We ran WC on CsN3 (P4/mmm) and found that its volume is 22 Å³ per atom. Experimentally, Ga2S3 (Cc) has a volume of 21.34 Å³/atom (294 K, diffraction). We ran DFT (PBEsol) on rhombohedral Ga2S3 (R-3c) and found that its volume is 18 Å³ per atom. We ran HSE06 hybrid DFT on GaSc2Al2N5 (C2) and found that its density is 3.894 g/cm³, its mean distance to the nearest neighbour is 1.944 Å, its lattice constant a is 10.22 Å, its lattice constant b is 4.603 Å, its lattice constant c is 7.228 Å and its β of the conventional cell is 134.6 °. When tetragonal BaFeP2Rh (I-4m2) (+0.5% uniaxial strain along [001]) is calculated with r2SCAN+rVV10, the volume is 19 Å³ per atom. As measured, unstrained GeO5Y2 (phase not stated) has a refractive index of 1.848. We ran DFT (PBEsol) on orthorhombic GeO5Y2 (Cmc21) (+2% biaxial strain in the (001) plane) and found that its lowest optical phonon at the zone centre (negative if imaginary) is 86.33 cm⁻¹, its mean electronic relative permittivity is 4.054 and its long-wavelength refractive index (mean over directions) is 2.014. We ran r2SCAN meta-GGA on MgNi2Ga (P4/mmm) (on the lattice of MgPd2Ga) (remark: without LO-TO splitting) and found that its highest zone-center phonon is 265 cm⁻¹. When hexagonal BNi2 (P-62m) is calculated with DFT (PBEsol), the density of states within about 0.2 eV of the Fermi level is 0.652 states/eV per atom, the shear modulus (Hill average) is 81.12 GPa, the Young's modulus (Hill average) is 221.7 GPa, the elastic constant C11 is 356.8 GPa, the elastic constant C12 is 247.2 GPa and the elastic constant C13 is 246.4 GPa. When rhombohedral Ca3S4Sb2Te2 (R-3m) (+1.5% biaxial strain in the (0001) plane) is calculated with SCAN+rVV10, the calculated band gap is 1.0 eV. When tetragonal InLaZn3 (I4mm) is calculated with PBEsol+SOC, the density of states within about 0.2 eV of the Fermi level is 0.420 states/eV per atom. When trigonal Ge2HfLaPt2 (P-3m1) is calculated with DFT (PBEsol), the formation energy is -1.0 eV per atom. When cubic CuSbSn (F-43m) is calculated with r2SCAN-L, the volume is 23 Å³ per atom. When tetragonal Ag2BGaO4 (I-4) (-0.75% biaxial strain in the (001) plane) is calculated with MACE-MPA-0+D3(BJ) (machine-learned potential), the energy relative to the unstrained cell is 0.502 meV/atom and the mean in-plane stress, positive in tension is -0.957 GPa. We ran HSE06 hybrid DFT on rhombohedral CdMgSe2 (R3m) and found that its calculated band gap is 2.3 eV. When B2NP (Pmn21) (+1.8% shear strain between [100] and [010]) is calculated with DFT (PBEsol), the energy relative to the unstrained cell is 1.793 meV/atom and the shear stress is 3.733 GPa. When Cs3SeO4F (P-43m) is calculated with mBJ (remark: doubtful), the hole mass (harmonic mean over directions) is 3.982 m_e. When CsBr3 (R-3m) is calculated with DFT (PBEsol) (remark: without LO-TO splitting), the highest zone-center phonon is 183 cm⁻¹. We ran CHGNet 0.3.0 (machine-learned potential) on cubic Ba2O6RuZn (Fm-3m) (+2% uniaxial strain along [111]) (remark: not the ground state; without LO-TO splitting) and found that its highest zone-center phonon is 637 cm⁻¹. We ran N12 on orthorhombic O2S (Ima2) (remark: doubtful: it relaxed to a cell whose proportions differ from the given one's by over 8%) and found that its formation energy is -1.1 eV per atom. When PtRh (Pmmn) is calculated with DFT (PBEsol), the density of states within about 0.2 eV of the Fermi level is 1.649 states/eV per atom, the mean Fermi velocity is 3.402 10⁵ m/s, the shear modulus (Hill average) is 127.2 GPa, the Young's modulus (Hill average) is 333.4 GPa, the Poisson's ratio (Hill average) is 0.310 and the longitudinal speed of sound in a polycrystal is 5.164 km/s. When Cd3ZnO4 (P-43m) (-1% biaxial strain in the (110) plane) is calculated with WC, the energy relative to the unstrained cell is 1.107 meV/atom and the mean in-plane stress, positive in tension is -1.132 GPa. When hexagonal AuCu (P6/mmm) is calculated with r2SCAN meta-GGA (remark: without LO-TO splitting), the highest zone-center phonon is 239 cm⁻¹. When rhombohedral Al2Ga3N3P2 (R3m) is calculated with DFT (PBEsol), the elastic constant C33 is 276.8 GPa, the elastic constant C44 is 54.42 GPa, the Poisson's ratio (Hill average) is 0.291, the Vickers hardness (empirical estimate) is 9.092 GPa, the longitudinal speed of sound in a polycrystal is 6.950 km/s and the transverse speed of sound in a polycrystal is 3.771 km/s. We ran PET-MAD-S 1.6 (machine-learned potential) on Nb4Ru (I4/m) and found that its shear modulus (Hill average) is 55.83 GPa, its Young's modulus (Hill average) is 148.2 GPa, its elastic constant C11 is 218.5 GPa, its elastic constant C12 is 100.6 GPa, its elastic constant C13 is 101.0 GPa and its elastic constant C33 is 245.9 GPa. When Ni3In (Pm-3m) (+1.2% uniaxial strain along [001]) is calculated with DFT (PBEsol), the density of states within about 0.2 eV of the Fermi level is 1.038 states/eV per atom, the mean Fermi velocity is 2.299 10⁵ m/s, the spin polarisation near the Fermi level is -46.44 %, the largest spin moment on one atom is 0.252 μB, the energy relative to the unstrained cell is 0.653 meV/atom and the uniaxial stress, positive in tension is 1.359 GPa. We ran r2SCAN meta-GGA on Sc2TiZnN (P4/mmm) and found that its lattice constant a is 4.356 Å, its lattice constant c is 4.137 Å, its density is 4.595 g/cm³, its mean distance to the nearest neighbour is 2.299 Å and its mean distance from Zn to its 12 nearest neighbours is 3.029 Å. When orthorhombic Ir3Li3Si2SnTi3 (Imm2) is calculated with PET-OMAD-S (machine-learned potential), the lowest optical phonon at the zone centre (negative if imaginary) is 83.13 cm⁻¹. When tetragonal HfIn2Zn2Zr3 (I4mm) is calculated with r2SCAN meta-GGA, the formation energy is -0.3 eV per atom. When tetragonal CdLi2Se4Si (I-4) (-1.6% uniaxial strain along [100]) is calculated with PET-OMat-S (machine-learned potential) (remark: without LO-TO splitting), the highest zone-center phonon is 399 cm⁻¹. Measurements on unstrained SnCu (P63/mmc) find a volume of 19.33 Å³/atom (diffraction). When NiAs-type SnCu (P63/mmc) (-1.2% biaxial strain in the (10-10) plane) is calculated with HSE06 hybrid DFT, the volume is 19 Å³ per atom. When rhombohedral AsCdSeY (R3m) is calculated with vdW-DF-cx, the elastic Debye temperature is 128.6 K. When orthorhombic GeO4Zr (Cmmm) (+3% biaxial strain in the (001) plane, other dimensions held) is calculated with r2SCAN meta-GGA, the static dielectric constant is 31. We ran HSE06 hybrid DFT on WAlO4 (Cmmm) (-2% biaxial strain in the (001) plane) (remark: without LO-TO splitting) and found that its highest zone-center phonon is 951 cm⁻¹.